Simulation summary

[PBE+U] Cu3V4ScO12 (space group C2/m): net spin moment = 0.00 μB/atom
[PBEsol] rocksalt rubidium hydride: unit-cell parameter a = 5.907 Å, density = 2.787 g/cc, mean nearest-neighbour (NN) spacing = 2.953 Å, shortest bond length from Rb to its first coordination sphere = 2.953 Å, longest Rb–X distance (X = first-shell neighbor) = 2.953 Å [experimental value: a = 6.036 Å (X-ray powder diffraction), density = 2.59 g/cm³ (298 K)]